First-principles data

r2SCAN meta-GGA run on Ta7WSi16(117) slab (F222) finished: surface energy = 2.10 J m-2
HSE06 hybrid DFT run on Al2GeSiTe2 (P-3m1) finished: calculated direct band gap = 1.65 eV, bandgap calculated with spin–orbit coupling (SOC) = 1.42 eV
HSE06 hybrid DFT run on Cs4BeGa3Ti3O12(AsO4) (P2_1) finished: bandgap calculated with spin–orbit coupling (SOC) = 5.59 eV, calculated density = 4.02 g/cm^3, decomposition energy (negative if stable) = 15 meV/atom
r2SCAN meta-GGA run on Ni5As4S2 (P-3m1) finished: calculated energy band gap = 0.00 eV
r2SCAN+U+rVV10 run on chalcocyanite (CuSO4), (101) surface finished: surface energy = 0.74 J m-2
r2SCAN+rVV10 run on AcO(100) slab (F-43m) (remark: may be polar) finished: surface energy = 0.55 J m-2
r2SCAN meta-GGA run on K3Co12Ge2As34 (C2/m) finished: bulk elastic modulus = 118 GPa
r2SCAN meta-GGA run on Sc3O4F (C2/m) finished: calculated density = 3.37 g/cm^3, decomposition energy (negative if stable) = 44 meV/atom, cohesive energy per atom = 6.94 eV atom⁻¹
r2SCAN meta-GGA run on Tl12Ru12O41 (Imm2) finished: bulk elastic modulus = 162 GPa
r2SCAN+rVV10 run on CaSnAs2 (R-3m) finished: E_form = -0.60 eV atom⁻¹
HSE06 hybrid DFT run on SrCa(O2)2 (C2) finished: calculated energy band gap = 5.24 eV
r2SCAN+U, scaled to measurement run on Ca2YMg2Ge2O8(AsO4) (I4_1/acd) finished: r2SCAN+U-derived photon energy of Mn(II) emission = 2.05 eV
r2SCAN+rVV10 run on Tl3TaSe4(100) slab (I-43m) finished: surface energy = 0.30 J m-2
HSE06, as a correction to r2SCAN+rVV10 run on NaAgSc2O4(10-10) slab (P6_3/mmc) finished: ionization potential from the HSE06 hybrid functional = 6.23 eV, electron affinity χ calculated with HSE06 = 2.02 eV
DFT (PBEsol) run on B-Nb2O5 (C2/c) finished: shear modulus G = 60 GPa, elastic modulus = 153 GPa [measured: Nb2O5 (P2/m): shear modulus 58.5 GPa (polycrystal, 295 K, sonic resonance); Nb2O5 (phase not stated): Young's modulus 150 GPa (ceramic, 293 K, hot pressed, approximate)]
HSE06 hybrid DFT run on K2TiO3 (Cmcm) finished: calculated direct band gap = 5.19 eV